DFT results

WC predicts that MgHgS2 [P-4m2] has a CBM effective mass of 0.15 m_0. optB88-vdW predicts that VGe [P213] has a formation enthalpy of -0.13 eV per atom. DFT (PBEsol) gives Ge₄Mn₃NiY₂ [C222, orthorhombic] a density ρ of 7.189 g/cm^3, a mean nearest-neighbour distance of 2.498 Å, a lattice constant a of 5.545 Å, a b of 10.39 Å, a lattice parameter c of 5.547 Å and an average distance between Mn and its 4 nearest neighbours of 2.365 Å. PBEsol+U predicts that PdHgF6 [R-3] has a theoretical electronic band gap of 1.55 eV. r2SCAN meta-GGA predicts that Nb2AlC [R-3m] has a volume per atom of 14.8 Å^3/atom. r2SCAN meta-GGA predicts that K₂Na₂O₄Si [C2/m, monoclinic] has a density ρ of 2.948 g/cm^3, a mean nearest-neighbour distance of 2.058 Å, a lattice constant a of 12.11 Å, a b of 3.140 Å, a lattice parameter c of 8.224 Å and a cell angle beta (conventional cell) of 128.8 °. HSE06 hybrid DFT predicts that ZrIrZnIn [F-43m] has a formation enthalpy of -0.57 eV per atom. r2SCAN meta-GGA predicts that ferroelectric orthorhombic zirconia ((010) plane strained biaxially by +1%, remaining dimensions unchanged) has a lowest zone-centre optic mode frequency (negative when imaginary) of 117.4 cm-1, a ⟨ε_∞⟩ of 5.025 and a n_∞ (orientational average) of 2.242. As measured, unstrained ZrO2 (phase not stated) has an electronic permittivity of 4.8 (refractive index squared) and a refractive index of 2.13. r2SCAN meta-GGA gives boron phosphide [P6₃/mmc, hexagonal] a volume per atom of 10.3 Å^3/atom. As measured, BP (F-43m) has a volume of 11.77 Å³/atom (diffraction). WC gives NaRhSe2 [R3m] an orientationally averaged effective hole mass (harmonic average) of 1.556 m_0. SCAN+rVV10 predicts that Cs2Ga2BiAsO [Cm] has a ΔE_mix vs. C2/m Cs₂Ga₂As₂O and C2/m Cs₂Ga₂Bi₂O of 30.43 meV/atom. vdW-DF predicts that rhombohedral Ba₂BiO₆Sb has a volume per atom of 17.2 Å^3/atom. In experiments on it, the volume is 15.66 Å³/atom (diffraction). HISS predicts that Mo2Ru [Cmme] (on the lattice of Mo2Ag) has a theoretical electronic band gap of 0.00 eV. r2SCAN meta-GGA predicts that ZnTe [F-43m] (+3% shear strain between [001] and [110]) has a lowest zone-centre optic mode frequency (negative when imaginary) of 173.0 cm-1, a ⟨ε_∞⟩ of 7.863 and a n_∞ (orientational average) of 2.804. In the lab, unstrained ZnTe (cubic, point group -43m, F-43m) shows a refractive index of 3.06 (single crystal, at 589 nm). In the lab, unstrained ZnTe (sphalerite, F-43m) shows an electronic permittivity of 7.28. DFT (PBEsol) gives ordered Zr₀.₅Ti₀.₅GeSi [C2/m, monoclinic] a longitudinal sound speed in the polycrystalline material of 6.317 km s⁻¹, a v_t (polycrystal) of 3.721 km s⁻¹ and a θ_D^el of 487.8 K. r2SCAN meta-GGA gives O₄PbZn₂ [Fd3̄m, cubic] a lowest zone-centre optic mode frequency (negative when imaginary) of 100.9 cm-1.